crystal  symmetry  case  functional  remark  result  experimental value
BiSb3SeTe5  Cm, no. 8  Se-site I (I_Se), 1 in 4  PBE+D3(BJ)  -  substitution energy E_sub 0.5 eV  -
chromium tantalate (CrTaO4)  Cmmm, no. 65  (010) surface plane, 9.8 Å film  DFT (PBE)  -  N(E) within ~0.2 eV of E_F 0.161 states/eV per atom; spin polarization near the Fermi level 99.98 %; largest single-site spin moment (m_max) 2.812 μB  -
tantalum phosphide (TaP)  I41md, no. 109  -  HSE06+D3(BJ)-ATM  -  calculated energy gap 0.0 eV  band gap 0 eV (metallic, no gap)
InPb (11-20) surface  R-3m, no. 166  3.5 Å film  DFT (PBE)  -  nearest-neighbor distance averaged over all atoms 3.237 Å; slab thickness between the outermost nuclei 1.407 Å; minimum nearest-neighbour distance 3.224 Å  -
Rh2Sn (010) surface  Pnma, no. 62  8.4 Å film  DFT (PBEsol)  -  E_surf 1.8 J/m^2  -
AuCuSnBi (11-20) surface  P3m1, no. 156  6.7 Å film  DFT (r2SCAN)  -  calculated energy gap 0.0 eV  -
α-iron (111) surface  -  6.6 Å film  DFT (PBEsol)  doubtful: it includes the strain energy of another functional's geometry  E_surf 3.1 J/m^2  Fe (Im-3m): mean surface energy 2.1 J/m² (generally measured just below the melting point)
Al2NP  P3m1, no. 156  P-site Si (Si_P), 11.1% Si  DFT (PBE)  doubtful  total spin magnetic moment of the cell 0.270 μB; largest single-site spin moment (m_max) 0.040 μB  -
Cs2SnBrI5  I4mm  neutral Cs vacancy, 36-atom cell, from the pure elements  PET-OMat-S (machine-learned potential)  -  formation energy 3.9 eV  -
IrRh2Al3  C2/m  (001) surface, 12.6 Å film  DFT (PBEsol)  -  N(E) within ~0.2 eV of E_F 0.289 states/eV per atom  -
PbSn3O8 (010) surface  Cmmm, no. 65  3.5 Å film  DFT (PBE)  -  work function φ 6.3 eV  -
ordered TlBr0.25Cl0.75  Pm-3m, no. 221  -  DFT (PBE)  doubtful: it includes the strain energy of another functional's geometry  enthalpy of formation -1.0 eV atom⁻¹  -
AuCuI2  P3m1, no. 156  -  PET-OMat-S+D3(BJ) (machine-learned potential)  -  enthalpy of formation -0.2 eV atom⁻¹  -
ordered Sn0.125Si0.875  Cmm2, no. 35  -  DFT (PBEsol)  -  lattice constant a 3.927 Å; length of lattice vector b 9.507 Å; cell length c 9.779 Å  -
Sn3SSe5  -  Se-site Sb (Sb_Se) (site 3 of 5) in a sheet, 1 in 15  DFT (PBEsol)  doubtful  work function φ 5.4 eV  -
ordered Zr0.5Ti0.5S2  P-3m1, no. 164  S-site P (P_S) (next to 3 Zr), 1 in 16  PBE+D3(BJ)  doubtful  total spin magnetic moment of the cell 0.312 μB; largest single-site spin moment (m_max) 0.055 μB  -
KMo2AgC2  P-6m2, no. 187  Ag-site Cu (Cu_Ag), 1 in 4  MACE-MPA-0 (machine-learned potential)  -  substitution energy E_sub 0.3 eV  -
beta-Ga2O3  C2/m  (100) surface, 18.2 Å film  HSE06@PBE  -  calculated direct gap E_g,dir 3.684 eV  bulk Ga2O3 (β, C2/m): smallest direct gap 4.9 eV (ARPES)
Ga2AlAs3 (010) surface  Imm2, no. 44  18.3 Å film  HSE06@PBE  -  EA 3.8 eV  -
YSc3InN5  R3m, no. 160  N-site S (S_N) (site 5 of 5), 1 in 20  MACE-MPA-0 (machine-learned potential)  -  substitution energy E_sub 0.6 eV  -
KHgSb  P63/mmc  (11-20) surface, 4.8 Å film  DFT (PBEsol)  -  nearest-neighbor distance averaged over all atoms 2.898 Å; slab thickness between the outermost nuclei 3.145 Å; minimum nearest-neighbour distance 2.681 Å  -
3R-silver aluminate (11-20) surface  -  7.3 Å film  HSE06@PBE  -  calculated direct gap E_g,dir 2.667 eV  -
FeB-type hafnium monosilicide (100) surface  Pnma, no. 62  10.4 Å film  DFT (PBE)  -  work function φ 2.8 eV  -
HfWN2 (11-20) surface  P-6m2, no. 187  7.3 Å film  vdW-DF-cx  -  work function φ 3.9 eV  -
Cs4SnTe4  P-43m, no. 215  -  DFT (PBEsol)  -  theoretical density 4.382 g/cm³; nearest-neighbor distance averaged over all atoms 3.192 Å; lattice constant a 7.605 Å; mean nearest-neighbour distance of Te 2.766 Å  -
NbTa2O6 (10-10) surface  P-3m1, no. 164  12.6 Å film  DFT (r2SCAN)  -  N(E) within ~0.2 eV of E_F 0.274 states/eV per atom  -
YAl3N4  Pmmm, no. 47  -  DFT (PBEsol)  -  enthalpy of formation -1.2 eV atom⁻¹  -
Tl2ZnGeSe4  I-42m, no. 121  neutral Ge monovacancy (V_Ge), 32-atom cell  DFT (PBEsol)  -  average nearest-neighbor outward relaxation at the defect site 0.350 Å; greatest distance moved by any host atom 0.571 Å  -
Ga2AlN3  Imm2  (010) surface, 9.5 Å film  revPBE  -  EA 3.7 eV  -
YSc2AlN4  Pmmm, no. 47  -  DFT (LDA)  -  V/N 11 Å^3/atom  -
Sn5SiGe6  P3m1, no. 156  neutral Sn monovacancy (V_Sn) (site 1 of 5), 36-atom cell, from the pure elements  SevenNet-l3i5 (machine-learned potential)  -  formation energy 1.6 eV  -
Co2NiSi6  I4/mmm  (101) surface, 7.4 Å film  PET-OMat-S (machine-learned potential)  -  E_surf 1.6 J/m^2  -